{"compound": "Sn2VS2Te2Se2", "space_group": "C2/m", "method": "PBEsol+SOC", "net magnetic moment μ [μB/atom]": 0.10}
{"compound": "WRu", "space_group": "Pm-3m", "method": "SCAN", "net magnetic moment μ [μB/atom]": 0.43}
{"compound": "Fe3Co3Pt4", "space_group": "P3m1", "method": "rVV10", "net magnetic moment μ [μB/atom]": 1.40}
{"compound": "neptunium hydride (NpH3)", "space_group": "P-3m1", "system": "+3.6% biaxial strain in the (0001) plane, other dimensions held", "method": "DFT (PBEsol)", "net magnetic moment μ [μB/atom]": 0.00}
{"compound": "Fe-In compound Fe3In", "space_group": "Fm-3m", "method": "DFT (PBEsol)", "net magnetic moment μ [μB/atom]": 1.68}
{"compound": "Mn-Ga compound Mn5Ga6", "space_group": "Immm", "method": "r2SCAN meta-GGA", "net magnetic moment μ [μB/atom]": 1.46}
{"compound": "Fe-Pd compound Fe3Pd5", "space_group": "Cmmm", "system": "spins ferromagnetic", "method": "v2-sregTM", "net magnetic moment μ [μB/atom]": 1.39}
{"compound": "yttrium iridium oxide (Y6IrO12)", "space_group": "R-3", "method": "DFT-LDA", "net magnetic moment μ [μB/atom]": 0.16}
{"compound": "samarium copper oxide (SmCuO3)", "space_group": "Pm-3m", "method": "TASK", "net magnetic moment μ [μB/atom]": 0.95}
{"compound": "CrRbS2O8", "space_group": "P-3", "method": "vdW-DF2", "net magnetic moment μ [μB/atom]": 0.25, "experiment": "saturation moment per atom = 0.25 μB (powder, 1.8 K, magnetisation against field)"}
{"compound": "Mn-Co-Pd compound Mn3CoPd2", "space_group": "P4/mmm", "method": "DFT-LDA", "net magnetic moment μ [μB/atom]": 2.19}
{"compound": "chromium oxide (CrO)", "space_group": "P42/mmc", "method": "r2SCAN+rVV10", "remark": "not the ground state", "net magnetic moment μ [μB/atom]": 1.70}
{"compound": "vanadium cadmium bromide (VCdBr4)", "space_group": "C2/m", "system": "spins up-up-down", "method": "r2SCAN+D3(BJ)", "net magnetic moment μ [μB/atom]": 0.17}
{"compound": "C12H20CoN2O12", "space_group": "C2/m", "system": "at 0.5 GPa", "method": "HLE16", "net magnetic moment μ [μB/atom]": 0.06}
{"compound": "Mn-Al-Sn compound MnAlSn", "space_group": "P4/nmm", "system": "spins up-up-down-down", "method": "GAM", "net magnetic moment μ [μB/atom]": 0.00}
{"compound": "Cr-Fe-Ni compound CrFe5Ni", "space_group": "R3m", "method": "DFT (PBEsol)", "remark": "doubtful", "net magnetic moment μ [μB/atom]": 0.72}
{"compound": "MnSbS2Br", "space_group": "C2/m", "system": "-3% biaxial strain in the (001) plane", "method": "WC", "net magnetic moment μ [μB/atom]": 1.00}
{"compound": "O", "space_group": "P42/mnm", "system": "at 4.5 GPa", "method": "r2SCAN meta-GGA", "net magnetic moment μ [μB/atom]": 1.00}
{"compound": "scandium zirconium manganese antimonide (Sc3Zr3MnSb2)", "space_group": "P-62m", "method": "r2SCAN meta-GGA", "net magnetic moment μ [μB/atom]": 0.24}
{"compound": "CoPtZnO4", "space_group": "Imma", "method": "optB88-vdW", "net magnetic moment μ [μB/atom]": 0.39}
{"compound": "Ta3Co2Mo4", "space_group": "P-3m1", "method": "r2SCAN meta-GGA", "net magnetic moment μ [μB/atom]": 0.47}
{"compound": "Cr2S2ClI", "space_group": "Pmm2", "method": "SCAN+rVV10", "net magnetic moment μ [μB/atom]": 1.00}
{"compound": "CuAl2-type FeGe2", "system": "-1.5% uniaxial strain along [001]", "method": "WC", "net magnetic moment μ [μB/atom]": 0.39}
{"compound": "MnFe8Ni3", "space_group": "Pmmm", "system": "at 5 GPa", "method": "DFT (PBEsol)", "net magnetic moment μ [μB/atom]": 2.05}
{"compound": "CsFeSb", "space_group": "P4/nmm", "method": "DFT (PBEsol)", "net magnetic moment μ [μB/atom]": 0.00}
{"compound": "HfMnCoPt", "space_group": "Pmmm", "system": "+0.5% biaxial strain in the (001) plane", "method": "DFT (PBEsol)", "net magnetic moment μ [μB/atom]": 0.95}
{"compound": "Fe-Ni compound Fe3Ni5", "space_group": "R-3m", "system": "at 2.5 GPa", "method": "DFT (PBEsol)", "net magnetic moment μ [μB/atom]": 1.32}
{"compound": "Ti-Cu-In compound Ti3Cu2In3", "space_group": "P-62m", "method": "TM", "net magnetic moment μ [μB/atom]": 0.09}
{"compound": "titanium molybdenum tantalum oxide (TiMo2TaO8)", "space_group": "P-6m2", "method": "r2SCAN+rVV10", "net magnetic moment μ [μB/atom]": 0.06}
{"compound": "nickel molybdenum oxide (NiMoO4)", "space_group": "Cmcm", "system": "spins 90° spiral", "method": "DFT (PBEsol)", "net magnetic moment μ [μB/atom]": 0.00}
{"compound": "iron cobalt platinum nitride (FeCo2PtN)", "space_group": "P4/mmm", "system": "at 3 GPa", "method": "HSE06 hybrid DFT", "net magnetic moment μ [μB/atom]": 1.40}
{"compound": "Ti-W-Cu compound Ti4WCu3", "space_group": "P4/mmm", "method": "PBEsol+SOC", "net magnetic moment μ [μB/atom]": 0.25}